Calculated properties

Task: estimate the GGA-PBEsol result for ScPd5P (P4/mmm).
Answer: elastic stiffness c33 288.6 GPa, elastic stiffness c44 60.24 GPa, Voigt-Reuss-Hill Poisson ratio ν_VRH 0.336, aggregate compressional wave velocity V_P 5.315 km s⁻¹, polycrystalline shear wave velocity 2.643 km s⁻¹ and Debye temperature from elastic constants 358.0 K

Q: What does GGA-PBEsol give for TiWC (Pmn21) (remark: without LO-TO splitting)?
A: The highest optical phonon frequency at Γ is 723 cm⁻¹.

Task: estimate the SCAN+rVV10 result for CoPdCu2N (P4/mmm) (biaxially strained by -4.5% in the (001) plane, cell otherwise fixed).
Answer: magnetic moment 0.33 Bohr magnetons per atom

Task: estimate the GGA-PBEsol result for PtGeSi (P4/nmm).
Answer: formation enthalpy -0.44 eV per atom

Q: What does MACE-MPA-0 (machine-learned potential) give for Mo2RuNi (Pmmm)?
A: The G_H is 92.00 GPa, the Young's modulus (Voigt–Reuss–Hill average) is 244.9 GPa, the Voigt-Reuss-Hill Poisson ratio ν_VRH is 0.331, the aggregate compressional wave velocity V_P is 5.906 km s⁻¹, the polycrystalline shear wave velocity is 2.970 km s⁻¹ and the Debye temperature from elastic constants is 411.5 K.

Q: What does r²SCAN give for AlB3PNAs2 (Cm) (remark: doubtful: the cell and its end members may not have kept one structure)?
A: The energy relative to the composition-weighted average of AlB3P2As2 and AlB3N2As2 in their Cmm2 forms is 64.90 meV per atom.

Task: estimate the r²SCAN result for Ca2N2H (C2/c).
Answer: crystallographic density D_x 2.452 g/cm^3, nearest-neighbor distance averaged over all atoms 1.899 Å, a 12.36 Å, cell length b 4.087 Å, lattice parameter c 6.145 Å and angle between the a and c axes of the conventional cell 107.7 deg

Q: What does PET-OMat-S (machine-learned potential) give for greenockite (cadmium(II) sulfide) (P = 6 GPa)?
A: The average volume per atom is 23.9 Å^3/atom.
When CdS (P63mc) at ambient pressure is measured, the volume is 25.12 Å³/atom (diffraction).